Calculated properties

- CaAlGeO4F (C2/c): PBE0 computed energy gap 6.92 eV
- V14PdIr (Pm-3m): HISS computed energy gap 0.00 eV
- CoCu4, (0001) thin film, ~10 Å thick ({111} of the parent cubic lattice), outermost Cu replaced by Ag: hybrid DFT (HSE06) computed energy gap 0.00 eV
- wolframite-type MgMoO4 (P2/c), (001) face, thickness t = 9.8 Å: DFT (LDA) computed energy gap 3.13 eV [observed: bulk MgMoO4 (C2/m): band gap = 4.97 eV (single crystal, optical absorption edge)]
- PtPd2Al (I4/mcm), (101) face, thickness t = 11.1 Å: hybrid DFT (HSE06) computed energy gap 0.00 eV
- EuHg (Pm-3m), (110) surface, 8.1 Å film: hybrid DFT (HSE06) computed energy gap 0.00 eV
- Si3CSn2 (Cm), (010) face, thickness t = 3.8 Å: hybrid DFT (HSE06) computed energy gap 1.19 eV
- Ag2GeTe3 (Cmc21), (110) surface, 19.8 Å film: DFT-PBEsol computed energy gap 0.28 eV [observed: bulk Ag2GeTe3 (phase not stated): band gap = 0.25 eV (thermal gap, transport)]
- LaTaO4 (I4_1/a), (001) face, thickness t = 11.5 Å: hybrid DFT (HSE06) computed energy gap 5.97 eV
- Sr2SiO4 (Fddd), (001) surface, 16.1 Å film: hybrid DFT (HSE06) computed energy gap 4.98 eV
- PtIn4 (P4/nbm), (101) surface, 8.5 Å film: hybrid DFT (HSE06) computed energy gap 0.00 eV
- Sc6Au5Ag, (010) thin film, ~7 Å thick ({110} of the parent cubic lattice), outermost Au replaced by Pd: hybrid DFT (HSE06) computed energy gap 0.00 eV
- AuGaSe2 (P4_2/m), (101) face, thickness t = 17.6 Å: HSEsol computed energy gap 3.01 eV
- Heusler ZrNi2Sn: hybrid DFT (HSE06) computed energy gap 0.00 eV [observed: band gap = 0 eV (Heusler, a metal, no gap)]
- Ag4SiSe4 (Cm), (010) face, thickness t = 13.2 Å: hybrid DFT (HSE06) computed energy gap 0.49 eV
- hcp Ba (P6_3/mmc), (10-10) face, thickness t = 7.5 Å: DFT (LDA) computed energy gap 0.00 eV [observed: bulk Ba (bcc, Im-3m): band gap = 0 eV (a metal, no gap)]
- BaIrP (Cmce): hybrid DFT (HSE06) computed energy gap 0.00 eV
- CrGeO4 (I4_1md): hybrid DFT (HSE06) (remark: doubtful) computed energy gap 1.25 eV
- PtIn2, (101) thin film, approximately 11 Å thick, with Cd on the outermost In sites: DFT-PBEsol computed energy gap 0.00 eV
- Ga3Al2Sb5 (C2), (100) surface, 4.8 Å film: HISS computed energy gap 0.19 eV [observed: Al0.4Ga0.6Sb (alloy, F-43m): band gap = 1.16 eV (300 K, cast ingot, p-type 8.6e17 to 2.8e18 cm-3, optical)]
- AgZn2 (P6_3/mmc): DFT-PBEsol computed energy gap 0.00 eV
- Ac2S2Te (P-3m1), (10-11) face, thickness t = 11.1 Å: hybrid DFT (HSE06) computed energy gap 1.66 eV
- Zr3AlN, (110) thin film, approximately 10 Å thick, with In on the outermost Al sites: DFT-PBEsol computed energy gap 0.00 eV
- CsMoO3 (P21/m), (001) surface, 14.2 Å film: DFT (r2SCAN) computed energy gap 1.68 eV
- Sc4C3 (I-43d): DFT (LDA) computed energy gap 0.29 eV
- Sb2SeTe2 (P-1), free-standing 2D crystal, 2-layer: PBEsol+D3(BJ) computed energy gap 0.39 eV [observed: bulk Sb2SeTe2 (alloy, R-3m): band gap = 0.24 eV (300 K, infrared transmission)]
- cubic double perovskite Ba2HoTaO6, (110) face, thickness t = 5.9 Å: hybrid DFT (HSE06) computed energy gap 3.40 eV
- L12 Pd3Sn (Pm-3m), (311) face, thickness t = 6.0 Å: EV93 computed energy gap 0.00 eV
- orthorhombic CsO4I (Pnma), (001) surface, 21.6 Å film: HSE03+SOC computed energy gap 4.55 eV
- TeSe2 (C2), free-standing 2D crystal, 1 layer thick: r2SCAN+D3(BJ)+SOC computed energy gap 1.86 eV
- Mg3WN4 (C2/m): TPSS computed energy gap 2.03 eV
- Ta2CSb2 (R-3m): optB88-vdW computed energy gap 0.00 eV